{"formula": "ordered Cs2AgP0.5As0.5", "sg": "No. 38", "case": "under biaxial strain of +1.6% in the (100) plane, other dimensions fixed", "xc": "r²SCAN", "remark": "doubtful", "mean electron effective mass [electron masses]": 0.42}
{"formula": "IrTeBr", "sg": "P3m1", "xc": "rev-vdW-DF2", "mean electron effective mass [electron masses]": 0.86}
{"formula": "TiMo3SSe7", "sg": "No. 8", "case": "under an applied pressure of 4 GPa", "xc": "rev-vdW-DF2", "volume [Å³ per atom]": 19.0}
{"formula": "Y2WMoGe2C", "sg": "No. 8", "case": "using the Y2WMoSi2C cell parameters", "xc": "GGA-PBEsol", "density of states within about 0.2 eV of the Fermi level [states/eV per atom]": 0.252}
{"formula": "tetradymite-type Bi2SeTe2", "sg": "R-3m", "experimental value": "band gap = 0.3 eV (kawazulite, rhombohedral tetradymite-type, single crystal, 295 K, infrared reflectance with Kramers-Kronig analysis)", "xc": "HSE", "calculated band gap [eV]": 0.67}
{"formula": "C2H9N4O4P", "sg": "Cc", "xc": "HSE06+D3", "calculated band gap [eV]": 6.59}
{"formula": "Sb2InSn", "sg": "P4/mmm", "xc": "PET-OMAD-S (machine-learned potential)", "elastic constant C44 [GPa]": 12.33, "Poisson's ratio (Hill average)": 0.320, "longitudinal speed of sound in a polycrystal [km/s]": 3.412, "transverse speed of sound in a polycrystal [km/s]": 1.757, "elastic Debye temperature [K]": 193.4}
{"formula": "Hf7Mo", "sg": "No. 123", "case": "using the Ta7Mo cell parameters", "xc": "r²SCAN", "density of states within about 0.2 eV of the Fermi level [states/eV per atom]": 1.232}
{"formula": "ZrGeO4", "sg": "R-3m", "xc": "MACE-MPA-0 (machine-learned potential)", "shear modulus (Hill average) [GPa]": 71.23, "Young's modulus (Hill average) [GPa]": 192.1, "elastic constant C11 [GPa]": 301.7, "elastic constant C12 [GPa]": 161.8, "elastic constant C13 [GPa]": 181.2, "elastic constant C33 [GPa]": 255.4}
{"formula": "TiZr2C2", "sg": "No. 71", "case": "under biaxial strain of +3% in the (001) plane, other dimensions fixed", "xc": "r²SCAN", "mean distance to the nearest neighbour [Å]": 2.257, "shortest distance from Ti to its first shell of neighbours [Å]": 2.255, "longest distance from Ti to its first shell of neighbours [Å]": 2.255}
{"formula": "YbAsO4", "sg": "No. 141", "case": "-1.5% [001] uniaxial strain", "xc": "HSE", "remark": "4f levels left out", "calculated smallest direct gap [eV]": 6.082, "hole mass (harmonic mean over directions) [m_e]": 2.643, "energy relative to the unstrained cell [meV/atom]": 2.737, "uniaxial stress, positive in tension [GPa]": -4.555}
{"formula": "LiCa2AgCl6", "sg": "No. 146", "case": "ε_biax = +2% in the (0001) plane", "xc": "AM05", "volume [Å³ per atom]": 24.9}